orthorhombic Si$_{2}$N$_{2}$O in Cmc2$_{1}$, under biaxial strain of -1.6% in the (001) plane by DFT-PBEsol -> lattice constant a 8.788 Å, lattice constant b 5.432 Å, lattice constant c 4.883 Å, density 2.854 g/cm³, mean distance to the nearest neighbour 1.665 Å, shortest distance from O to its first shell of neighbours 1.627 Å; vs measured: Si2N2O (Cmc21): a = 8.843, b = 5.473, c = 4.835 Å (on the paper's own axes); unstrained Si2N2O (sinoite, Cmc21): density = 2.84 g/cm³ (calculated from X-ray cell)
cubic Sr$_{2}$TiSnO$_{6}$ in Fm$\bar{3}$m, uniaxially strained by +1% along [110] by DFT-PBE (remark: doubtful: the result may have an error that comes from the set-up or the analysis) -> mean electron mass 2.65 m_e
ordered In$_{0.5}$Ga$_{0.5}$S, isolated sheet, in-plane strain: -2%, biaxial by DFT-PBEsol (remark: doubtful) -> electron affinity 3.8 eV
PdNiSi2 in Pmn21 by DFT (LDA) -> volume 13 Å³/atom
GaSbSe$_{2}$Te, isolated sheet, in-plane strain: +4.5%, biaxial by DFT-PBEsol -> calculated band gap 0.2 eV
tetragonal BaSrHfSnO$_{6}$ in P4$_{2}$/mmc by MACE-MPA-0 (machine-learned potential) -> lowest optical phonon at the zone centre (negative if imaginary) -124.1 cm⁻¹
orthorhombic NiCrO$_{4}$ in Cmcm, uniaxially strained by -1% along [100] by CHGNet 0.3.0 (machine-learned potential) -> volume 12 Å³/atom; vs measured: unstrained NiCrO4 (Cmcm): volume = 11.57 Å³/atom (diffraction)
BaSnZr2O6 in Pmm2, -2.4% biaxial strain in the (010) plane by DFT-PBE -> lattice constant a 4.098 Å, lattice constant b 8.553 Å, lattice constant c 4.175 Å, density 6.065 g/cm³, mean distance to the nearest neighbour 2.164 Å, shortest distance from Sn to its first shell of neighbours 2.379 Å
monoclinic ordered In$_{0.5}$Ga$_{0.5}$P$_{0.5}$Sb$_{0.25}$As$_{0.25}$ in Pm, Pm ordering, 62% unlike pairs by PBE0 -> calculated band gap 1.4 eV
tetragonal ordered CsCl$_{0.5}$Br$_{0.5}$ in P4/mmm by PBE+D3(BJ) -> volume 38 Å³/atom
monoclinic FeNbTe$_{3}$ in P2$_{1}$/m, moments aligned ferromagnetically by PBE+D3(BJ) -> density of states within about 0.2 eV of the Fermi level 0.483 states/eV per atom, spin polarisation near the Fermi level 8.04 %, largest spin moment on one atom 2.014 μB
KLuHf2Se6 in Amm2 by DFT-PBE -> calculated smallest direct gap 0.884 eV
tetragonal TaCo$_{2}$Al in P4/mmm by DFT-PBEsol -> transverse speed of sound in a polycrystal 2.499 km/s, elastic Debye temperature 357.7 K
simple cubic BaBiO$_{3}$ by DFT-r2SCAN -> energy of formation -2.0 eV/atom
tetragonal Ba$_{2}$TiPbO$_{6}$ in P4/mmm by DFT-PBE (remark: doubtful) -> density of states within about 0.2 eV of the Fermi level 0.029 states/eV per atom
Mo2CoNi2 in I4mm by AM05 -> density of states within about 0.2 eV of the Fermi level 1.079 states/eV per atom, spin polarisation near the Fermi level -49.58 %, largest spin moment on one atom 1.111 μB